Simulation summary

DFT-PBE gives trigonal CdMnTe2 (P3m1, #156) (remark: not the ground state) a lowest optical phonon frequency at Γ (imaginary shown as negative) of 32.09 cm^-1.
DFT-r2SCAN predicts that tetragonal SnCdTe2 (P4/mmm, #123) has a lowest optical phonon frequency at Γ (imaginary shown as negative) of 23.20 cm^-1.
DFT-PBE predicts that tetragonal K2LiBiCl6 (P4/mmm, #123) has a lowest optical phonon frequency at Γ (imaginary shown as negative) of -41.02 cm^-1.
Measurements on AlYO3 (Pnma) find a refractive index of 1.95 and a size of the birefringence of 0.017 (single crystal, at 589 nm). Measurements on AlYO3 (orthorhombic distorted perovskite (Pbnm), Pnma) find an electronic permittivity of 3.7 (single crystal, along c, 300 K, spectroscopic ellipsometry). DFT-PBEsol gives AlYO3 (P3m1) a lowest optical phonon frequency at Γ (imaginary shown as negative) of 140.1 cm^-1, an average high-frequency dielectric constant of 4.090, a directionally averaged long-wavelength refractive index of 2.022 and a birefringence n∥ − n⊥ relative to the optic axis of -0.082.
DFT-PBE predicts that omega-Ti has a lowest optical phonon frequency at Γ (imaginary shown as negative) of 136.4 cm^-1.
DFT-PBEsol predicts that trigonal YAl2Si2 (P-3m1, #164) has a lowest optical phonon frequency at Γ (imaginary shown as negative) of 151.4 cm^-1.
MACE-MPA-0 (machine-learned potential) predicts that orthorhombic MgZn2Se3 (Imm2, #44) has a lowest optical phonon frequency at Γ (imaginary shown as negative) of 61.81 cm^-1.
DFT-PBEsol gives orthorhombic ordered Ge0.5Si0.5O2 (C2221, #20) (+2% [001] uniaxial strain) a lowest optical phonon frequency at Γ (imaginary shown as negative) of 62.58 cm^-1, an average high-frequency dielectric constant of 2.554 and a directionally averaged long-wavelength refractive index of 1.598.
rSCAN gives trigonal S (P3121, #152) (remark: doubtful: it relaxed to a cell whose proportions differ from the given one's by over 8%) a lowest optical phonon frequency at Γ (imaginary shown as negative) of 98.71 cm^-1.
DFT-PBEsol predicts that O3-NaRhO2 (under biaxial strain of +3% in the (0001) plane) has a lowest optical phonon frequency at Γ (imaginary shown as negative) of 165.2 cm^-1, an average high-frequency dielectric constant of 7.344 and a directionally averaged long-wavelength refractive index of 2.710.
PET-MAD-S 1.6 (machine-learned potential) gives orthorhombic Na2SnBr3I3 (Fmm2, #42) a lowest optical phonon frequency at Γ (imaginary shown as negative) of -26.76 cm^-1.
MACE-MPA-0 (machine-learned potential) gives monoclinic VFeB8 (P2/m, #10) a lowest optical phonon frequency at Γ (imaginary shown as negative) of 250.6 cm^-1.
PET-OMat-S (machine-learned potential) predicts that monoclinic In4AuSb5 (Cm, #8) has a lowest optical phonon frequency at Γ (imaginary shown as negative) of 28.86 cm^-1.
r2SCAN+rVV10 predicts that SnSiO4 (Cmmm) has a lowest optical phonon frequency at Γ (imaginary shown as negative) of 144.2 cm^-1.
MACE-MPA-0 (machine-learned potential) predicts that tetragonal Ba2PbGeO6 (P4/mmm, #123) has a lowest optical phonon frequency at Γ (imaginary shown as negative) of -263.9 cm^-1.
MACE-MPA-0 (machine-learned potential) gives monoclinic CoIrNi2Si4 (Pm, #6) a lowest optical phonon frequency at Γ (imaginary shown as negative) of 107.3 cm^-1.
DFT (LDA) predicts that 4H-C has a lowest optical phonon frequency at Γ (imaginary shown as negative) of 391.6 cm^-1.
DFT-PBEsol gives rock-salt ScN (Fm-3m, #225) (biaxially strained by -2.25% in the (001) plane, cell otherwise fixed) a lowest optical phonon frequency at Γ (imaginary shown as negative) of 292.5 cm^-1.
SevenNet-l3i5 (machine-learned potential) gives monoclinic SnSiGe (Cm, #8) (under biaxial strain of +1.6% in the (100) plane) a lowest optical phonon frequency at Γ (imaginary shown as negative) of 64.43 cm^-1.
DFT-PBEsol gives Al3PAsSb (P3m1) a lowest optical phonon frequency at Γ (imaginary shown as negative) of 51.59 cm^-1.
DFT-r2SCAN predicts that orthorhombic In4P2AsSb (Amm2, #38) has a lowest optical phonon frequency at Γ (imaginary shown as negative) of 38.23 cm^-1.
rigid-ion Morse (force field) gives orthorhombic MgZnZr4O10 (Amm2, #38) a lowest optical phonon frequency at Γ (imaginary shown as negative) of -51.71 cm^-1.
PW91 predicts that MgCu2-type ZrW2 has a lowest optical phonon frequency at Γ (imaginary shown as negative) of 131.8 cm^-1.
DFT-PBEsol gives rhombohedral LiWO3 (R-3c, #167) a lowest optical phonon frequency at Γ (imaginary shown as negative) of -119.4 cm^-1.